DFT results

ScCdInO4 [R3m], -1% biaxial strain in the (11-20) plane; DFT-PBE (remark: doubtful); direction-averaged hole mass mh (harmonic mean) 1.661 m0
cuprite (cuprous oxide); PBE+D3(BJ); min. optical phonon freq. at Γ (imag. as negative) 63.01 1/cm
PbGeSSe [Pmc21], under biaxial strain of -1.5% in the (010) plane, other dimensions fixed; LAK (remark: doubtful: it relaxed to a cell whose proportions differ from the given one's by over 8%); calculated electronic band gap 1.24 eV
MnCdTe2 [Cmmm], under biaxial strain of +2% in the (100) plane, other dimensions fixed; PBE+rVV10L+U; calculated electronic band gap 0.00 eV [lab value: unstrained MnCdTe2 (alloy, F-43m): band gap 2.2 eV (293 K, optical absorption edge)]